We ran r2SCAN on monoclinic In4 Sn1 [C2/m] ((001) biaxial strain, ε∥ = +1.5%, ε⊥ = 0) (remark: doubtful) and found that its longest In bond length in the first coordination shell is 3.762 Å. When monoclinic Ga1 Si2 Zr2 [C2/c] is calculated with revTPSS, the DOS within ~0.2 eV of EF is 0.480 states/eV per atom. Measurements on BBr3 (P63/m) at ambient pressure find a volume of 30.65 Å³/atom (diffraction). When hexagonal boron(III) bromide [P6₃/m] (2 GPa) is calculated with vdW-DF-cx, the average volume per atom is 24.4 Å^3/atom. We ran PBEsol on tetragonal Cl3 In1 Li2 [P4̄m2] (4 GPa) and found that its minimum optical phonon frequency ω_min at the Γ point (imaginary modes negative) is 40.61 1/cm, its mean high-frequency relative permittivity is 4.082, its long-wavelength refractive index n∞ averaged over polarisation directions is 2.020 and its optical anisotropy Δn (ne − no) is -0.190.